First-principles data

According to PBEsol, triclinic SnGeBi2Te5 (P1) has a lattice constant a of 6.185 Å, a lattice constant b of 7.446 Å, a lattice constant c of 7.539 Å, a density of 7.123 g/cm³ and a mean distance to the nearest neighbour of 2.937 Å.

According to LDA, trigonal InGaP2 (P3m1) has a volume of 22.3 Å³/atom.

According to PET-OMat-S (machine-learned potential), orthorhombic MnRu2Co (Imm2) (remark: without LO-TO splitting) has a highest zone-center phonon frequency of 269 cm-1.

According to r2SCAN, PtTl4 (Im-3m) has a density of 11.53 g/cm³, a mean distance to the nearest neighbour of 2.872 Å, a lattice constant a of 6.632 Å and a mean distance from the Tl site to its 2 nearest neighbours of 2.872 Å.

According to LDA, trigonal magnesium tin nitride (P3m1) (remark: doubtful) has an elastic constant C44 of 55.58 GPa, a Poisson's ratio (Hill average) of 0.278, a longitudinal speed of sound in a polycrystal of 6.424 km/s, a transverse speed of sound in a polycrystal of 3.560 km/s and an elastic Debye temperature of 493.7 K.

According to PBEsol, tetragonal AgCu2AuSn2 (I4mm) has a lattice constant a of 4.114 Å, a lattice constant c of 12.62 Å, a density of 10.41 g/cm³, a mean distance to the nearest neighbour of 2.670 Å, a shortest distance from Cu to its first shell of neighbours of 2.626 Å and a longest distance from Cu to its first shell of neighbours of 2.909 Å.

At the PBEsol level, MnFePtNi (Cmmm) (remark: doubtful) shows a lattice constant a of 7.196 Å.

According to MACE-MPA-0 (machine-learned potential), rhombohedral Zn2ScAl3O8 (R-3m) has a lowest optical phonon at the zone centre (negative if imaginary) of 160.5 cm⁻¹.

At the LDA level, tetragonal Fe4Co3Pd (P4/mmm) (P4/mmm-ordered, unlike-pair fraction 33%) shows a density of 9.403 g/cm³ and a mean distance to the nearest neighbour of 2.398 Å.

According to r2SCAN, Al (Fm-3m) (at 16 GPa) has a volume of 13.9 Å³/atom. In the lab, Al (Fm-3m) at ambient pressure shows a volume of 16.60 Å³/atom (diffraction).

According to PBE, orthorhombic ScBi2AlO6 (Imm2) has a mean electron effective mass of 0.67 m_e.

According to PBE, orthorhombic ZrVSi2 (Pmmm) has a volume of 15.6 Å³/atom.